Computed values

zinc blende ZnS / r²SCAN+D3(BJ)-ATM / static dielectric constant: 8.4 [lab value: static permittivity 8.9 (300 K, oscillator fit to infrared reflectivity)]
tetragonal ZrGe5Ta2C2 [I4/mmm] / DFT-r2SCAN (remark: doubtful: the cell and its end members may not have kept one structure) / energy of mixing from Zr3TaC and Ge3TaC in the Pm-3m structure: -149.1 meV/atom
RhB [P63/mmc] / HISS / calculated band gap: 0.00 eV
Cu3Sn [P63/mmc] / DFT-r2SCAN / lattice constant a: 5.537 Å / lattice constant c: 4.239 Å / density: 9.129 g/cm³ / mean distance to the nearest neighbour: 2.610 Å / shortest distance from Cu to its first shell of neighbours: 2.572 Å / longest distance from Cu to its first shell of neighbours: 2.965 Å [lab value: Cu3Sn (orthorhombic Cu3Ti type, Pmmn): density 8.9 g/cm³]
delta-titanium nitride, under biaxial strain of -2.4% in the (111) plane / MEAM (force field) / volume: 9.2 Å³ per atom [lab value: unstrained TiN (Fm-3m): volume 9.49 Å³/atom (diffraction)]
rhombohedral GeBi2Se4 [R-3m], at 1.5 GPa / rVV10 / lowest optical phonon at the zone centre (negative if imaginary): 34.06 cm⁻¹
cubic beryllium telluride [F-43m] / HSE06+BSE / refractive index at 589 nm with excitons: 2.998 [lab value: refractive index 2.65 (at 589 nm)]
orthorhombic LuCoZn intermetallic [Imma] / PET-OMat-S (machine-learned potential) / formation energy: -0.28 eV per atom
tetragonal ZrTiAg intermetallic [I4mm], +2% axial strain along [100] at fixed cross-section / r²SCAN+D3(BJ) / density of states within about 0.2 eV of the Fermi level: 0.576 states/eV per atom / mean Fermi velocity: 3.584 10⁵ m/s / energy relative to the unstrained cell: 3.959 meV/atom / uniaxial stress, positive in tension: 3.384 GPa
tetragonal AgAsN2 [I-42d] / DFT-r2SCAN (remark: doubtful) / hole mass (harmonic mean over directions): 1.379 m_e
tetragonal titanium aluminum nitride (TiAlN2) [P4/mmm] / PET-OMAD-S (machine-learned potential) / volume: 9.0 Å³ per atom
tetragonal titanium platinum oxide (TiPtO4) [I41md] / SG4 / volume: 10.7 Å³ per atom
orthorhombic magnesium germanium arsenide [Pna21] / DFT-HSE06 (remark: without LO-TO splitting) / highest zone-center phonon frequency: 298 cm⁻¹
alpha-oxygen, at 4.5 GPa / PBEsol+D3(BJ) / volume: 12.4 Å³ per atom
tetragonal Ti4RhPd intermetallic [P4/mmm], under biaxial strain of -3% in the (001) plane / AM05 / calculated band gap: 0.00 eV
orthorhombic barium gold silicide (BaAuSi) [Pmma] / PET-OMAD-S (machine-learned potential) / shear modulus (Hill average): 25.68 GPa / Young's modulus (Hill average): 66.86 GPa / Poisson's ratio (Hill average): 0.302 / longitudinal speed of sound in a polycrystal: 3.436 km/s / transverse speed of sound in a polycrystal: 1.831 km/s / elastic Debye temperature: 205.1 K
tetragonal Au2AgIn intermetallic [I4/mmm] / DFT-PBEsol / lowest optical phonon at the zone centre (negative if imaginary): 65.46 cm⁻¹ / resistivity from phonons at 300 K (in the basal plane): 7.654 μΩ cm / resistivity from phonons at 300 K (along c): 7.962 μΩ cm / electron-phonon coupling constant λ: 0.441 / electrons' mean free path at 300 K: 11.84 nm
orthorhombic BAl2InN3P [Amm2] / r²SCAN+rVV10 / energy of mixing from BAl3N3P and BIn3N3P in the Amm2 structure: -18.67 meV/atom
Ge2S3Se [P-3m1] / r²SCAN+D3(BJ) (remark: without LO-TO splitting) / highest zone-center phonon frequency: 381 cm⁻¹
tetragonal ScSbSe [P4/nmm] / MACE-MPA-0 (machine-learned potential) / elastic constant C44: 22.58 GPa / Poisson's ratio (Hill average): 0.251 / longitudinal speed of sound in a polycrystal: 4.236 km/s / transverse speed of sound in a polycrystal: 2.441 km/s / elastic Debye temperature: 279.0 K
RbSrH2F [P4/mmm] / DFT-r2SCAN / lowest optical phonon at the zone centre (negative if imaginary): -37.86 cm⁻¹
CoCu2In2 [P3m1], at 4 GPa / DFT-PBEsol / volume: 15.3 Å³ per atom
Mg3NSb [Pm-3m], on the lattice of Mg3NBi / DFT-HSE06 / calculated smallest direct gap: 1.554 eV [lab value: Mg3NSb (Pm-3m): smallest direct gap 1.3 eV (film, 295 K, optical absorption onset)]
ZrAuGa [F-43m] / WC / mean electron effective mass: 0.34 electron masses
β-NbNO / r²SCAN+D3(BJ) (remark: without LO-TO splitting) / highest zone-center phonon frequency: 817 cm⁻¹
tetragonal Ag2GaBO4 [I-4], (001) in-plane biaxial strain of +1.5%, no out-of-plane cell relaxation / DFT-HSE06 (remark: without LO-TO splitting) / highest zone-center phonon frequency: 866 cm⁻¹
monoclinic ordered Si0.5Ge2.5P4 [Cc] / rev-vdW-DF2 (remark: doubtful: it includes the strain energy of another functional's geometry) / energy of mixing from Si3P4 and Ge3P4 in the P31c structure: 2.081 meV/atom
orthorhombic B4P2AsSb [Pmm2], at 10 GPa / GFN1-xTB (tight binding) / volume: 12.5 Å³ per atom
delafossite silver aluminate [R-3m], under biaxial strain of +2.4% in the (10-10) plane / r²SCAN+D4 / volume: 11.3 Å³ per atom [lab value: unstrained AgAlO2 (P63/mmc): volume 11.09 Å³/atom (diffraction)]
tetragonal Mg3GeS4 [I-42m] / DFT-r2SCAN / density: 2.372 g/cm³ / mean distance to the nearest neighbour: 2.474 Å / lattice constant a: 5.772 Å / lattice constant c: 11.51 Å / mean distance from the S site to its 4 nearest neighbours: 2.499 Å
diamond (carbon), shear strain of +2.25% between the [001] and [110] directions / DFT-HSE06 / lowest optical phonon at the zone centre (negative if imaginary): 1343 cm⁻¹
alpha-rubidium azide [I4/mcm] / r²SCAN+D3(BJ) / volume: 18.2 Å³ per atom